Calculated properties

Within r²SCAN, Ca₂BiScO₆ (space group P2₁/c) is found to have a shear modulus of 80 GPa and a Young's modulus of 204 GPa.

Within PET-OMat corrected by r²SCAN+U, by classical dynamics, RbNdF₄ (space group R3̄m) (element: F, temperature: 800, vacancies: 0) (remark: from a line fitted to a curved Arrhenius plot) is found to have an activation energy of F's diffusion in the perfect crystal, in dynamics under a potential corrected by DFT of 0.45 eV.

Within HSEsol, Ba16Ag15SiSb15Te (space group Amm2) is found to have a volume of 31 Å³ per atom.

Measurements on InVO4 (Cmcm) find a volume of 13.53 Å³/atom (diffraction). Within r²SCAN+rVV10, indium vanadate (InVO₄) (space group P1̄) is found to have a volume of 11 Å³ per atom.

LaAlGeTe (space group P3̄m1) was studied in r²SCAN+rVV10, where its density equals 5.22 g/cm³, its energy above competing phases equals 156 meV/atom, its cohesive energy equals 4.49 eV/atom and its states at Fermi level equals 0.16 per eV per atom.

Pb3Ta2S4 (space group R-3m) was studied in r²SCAN+rVV10, where its density equals 9.09 g/cm³, its energy above competing phases equals 25 meV/atom, its cohesive energy equals 5.10 eV/atom and its states at Fermi level equals 0.33 per eV per atom.

Zr₈GeSi₇ (space group Pm) was studied in r²SCAN, where its net moment equals 0.0 μB per atom.

Within r²SCAN+rVV10, SrMgTe₂ (space group Pnma) is found to have a net moment of 0.0 μB per atom.